InAlNSb in R3m; DFT (PBEsol); enthalpy of formation: 0.0 eV per atom
Cu1 Ga1 O6 W2 in R3; DFT (PBEsol); mean atomic volume: 10 Å3/atom
Cu2 O5 Sc2 Sr3 Te2 in I4/mmm; mBEEF (remark: doubtful: it includes the strain energy of another functional's geometry); enthalpy of formation: -2.5 eV per atom
Ni1 P2 in Pnnm; DFT (PBEsol); N(E) within ~0.2 eV of EF: 0.256 states/eV per atom; shear modulus (VRH average): 86.44 GPa; Young's modulus (Voigt–Reuss–Hill average): 219.6 GPa; ΔE relative to the pyrite structure: 2.9 meV atom⁻¹; Poisson's ratio νH in the Hill approximation: 0.270; polycrystalline longitudinal sound velocity: 7.434 km/s
Ge1 O8 Se2 Tl2 in R-3m; r2SCAN meta-GGA (remark: doubtful: two programs disagree under PBEsol); c: 22.36 Å
Cs1 Ga1 Hg2 Se4 in I222; DFT-LDA; mean atomic volume: 30 Å3/atom
TaTiSi in I4/mmm; r²SCAN-L; N(E) within ~0.4 eV of EF: 0.610 states/eV per atom
As4Se4IBr3 in Cm; DFT-LDA (remark: doubtful: it includes the strain energy of another functional's geometry); enthalpy of formation: -0.4 eV per atom
Ga1 Nb1 in Cmcm, biaxially strained by -1% in the (010) plane; HSEsol (remark: without LO-TO splitting); top zone-centre optical mode: 321 cm-1
Ni2SnSb in P-6m2, -1.2% biaxial strain in the (0001) plane; r2SCAN meta-GGA; electrical resistivity at 300 K: 9 μΩ·cm
Nb in Fddd; GFN1-xTB (tight binding); mean atomic volume: 20 Å3/atom [experiment: Nb (Im-3m): volume = 18.56 Å³/atom (diffraction)]
Cu1 K1 Mg1 S2 in P2/c, at a pressure of 1.5 GPa; HSE06 hybrid DFT (remark: without LO-TO splitting); top zone-centre optical mode: 417 cm-1
Mg2PtSn in P4/mmm; PET-MAD-S 1.6 (machine-learned potential); softest optical mode frequency at q = 0 (negative if unstable): 47.97 cm-1
Sr4Ag3AuBi4 in Cm; r2SCAN meta-GGA; crystallographic density Dx: 7.852 g cm⁻³; ⟨dNN⟩: 3.044 Å; lattice constant a: 19.39 Å; b-axis length: 4.891 Å; c: 8.458 Å; lattice parameter β (conventional cell): 115.9 deg
Ag2 Cu2 Se4 Ti1 in I-42m; MACE-MPA-0 (machine-learned potential); bulk elastic modulus: 48 GPa
Ca3MoO6 in C2/m; DFT (PBEsol); enthalpy of formation: -2.8 eV per atom
monoclinic CaGe₂O₅, biaxially strained by -1% in the (001) plane; DFT (PBEsol) (remark: without LO-TO splitting); top zone-centre optical mode: 850 cm-1
Ag2 Pd5 Pt1 in P2/m; HISS (remark: without LO-TO splitting); top zone-centre optical mode: 216 cm-1
I1 Mg1 N1 Sr1 in P-3m1; HSE06 hybrid DFT; calculated VBM–CBM gap: 2.0 eV
MgLaAu2Zn2 in P-3m1; PET-OMat-S (machine-learned potential); enthalpy of formation: -0.6 eV per atom
As1 Co2 Sb1 Te2 in P2₁; HSE06 hybrid DFT; calculated VBM–CBM gap: 0.9 eV
Nb1 O1 in Pm-3m, +3% (110) biaxial strain, out-of-plane dimension fixed; SevenNet-0 (machine-learned potential); softest optical mode frequency at q = 0 (negative if unstable): 37.90 cm-1
RbNaPH in P3m1, on the lattice of KNaPH; HSE06 hybrid DFT; calculated smallest direct gap: 2.380 eV
Hg2 I2 Sb1 in P-1; vdW-DF3-opt1; mean atomic volume: 35 Å3/atom
ZnHg4Se5 in I-4m2; HSE06 hybrid DFT; calculated smallest direct gap: 0.225 eV
Cd3ZnO4 in P-43m, -0.5% biaxial strain in the (110) plane; HSE06 hybrid DFT; crystallographic density Dx: 6.442 g cm⁻³; ⟨dNN⟩: 2.067 Å; minimum first-shell coordination distance d_min of O: 1.993 Å; longest center-to-vertex distance in the O coordination polyhedron: 2.191 Å; out-of-plane strain normal to (110): 0.571 %
Mn4CP in I422, on the lattice of Mn4BC; r2SCAN meta-GGA (remark: without LO-TO splitting); top zone-centre optical mode: 622 cm-1
Ag1 In5 La1 in P4/mmm; r²SCAN+SOC; enthalpy of formation: -0.4 eV per atom
Au1 Ba1 in P6₃/mmc; r2SCAN meta-GGA; crystallographic density Dx: 6.674 g cm⁻³; ⟨dNN⟩: 3.119 Å; lattice constant a: 4.875 Å; c: 16.16 Å; average distance from Au to its 3 nearest neighbors: 2.815 Å
Ag1 Lu1 Sn1 in P6₃mc; r²SCAN+SOC; N(E) within ~0.2 eV of EF: 0.138 states/eV per atom
Ag1 Cu1 Ga2 O4 in P-6m2; MACE-MPA-0 (machine-learned potential); mean atomic volume: 12 Å3/atom
Al2 As1 Ga2 P2 Sb1 in Cmm2; r2SCAN meta-GGA; hole effective mass (harmonic mean over directions): 0.222 m0; max. Γ phonon freq. (computed cell): 408.4 cm-1; mixing enthalpy with respect to Cmm2 Ga₂Al₂As₃Sb and Cmm2 Ga₂Al₂P₃Sb: 2.906 meV atom⁻¹